When As2Cd (I4122) is measured, the band gap is 0.99 eV (300 K, optical absorption). With HSE06, we obtain for As2Cd [I4122, no. 98] a calculated smallest direct band-gap energy Eg,dir of 1.50 eV and a calculated band-gap energy (incl. SOC) of 0.93 eV.
With HSE06, we obtain for Hf2O7Y2 pyrochlore a calculated smallest direct band-gap energy Eg,dir of 4.80 eV and a calculated band-gap energy (incl. SOC) of 4.72 eV.
With r2SCAN, we obtain for BeCa2N2 [I4/mmm, no. 139] a calculated smallest direct band-gap energy Eg,dir of 1.52 eV.
With HSE06, we obtain for LiPaN2 [I41/amd] a calculated smallest direct band-gap energy Eg,dir of 2.94 eV.
With HSE06, we obtain for Al2C9OSi8 [P21, no. 4] a calculated smallest direct band-gap energy Eg,dir of 3.31 eV.
With HSE06, we obtain for ordered ZnSn0.5Ge0.5N2 [Pmn21, no. 31] a calculated smallest direct band-gap energy Eg,dir of 1.94 eV and a calculated band-gap energy (incl. SOC) of 1.94 eV.
With r2SCAN, we obtain for CuNa7O10Te2 [P-1, no. 2] a calculated smallest direct band-gap energy Eg,dir of 0.74 eV.
With r2SCAN, we obtain for Ga2GeP4Zn [P-42m, no. 111] a calculated smallest direct band-gap energy Eg,dir of 0.93 eV.
With r2SCAN, we obtain for BGa2Li3S4Te2 [I-42d, no. 122] a calculated smallest direct band-gap energy Eg,dir of 2.90 eV.
Calculations on pyrochlore Y2Ge2O7 [Fd-3m] with HSE06 yield a calculated smallest direct band-gap energy Eg,dir of 5.31 eV and a calculated band-gap energy (incl. SOC) of 5.19 eV.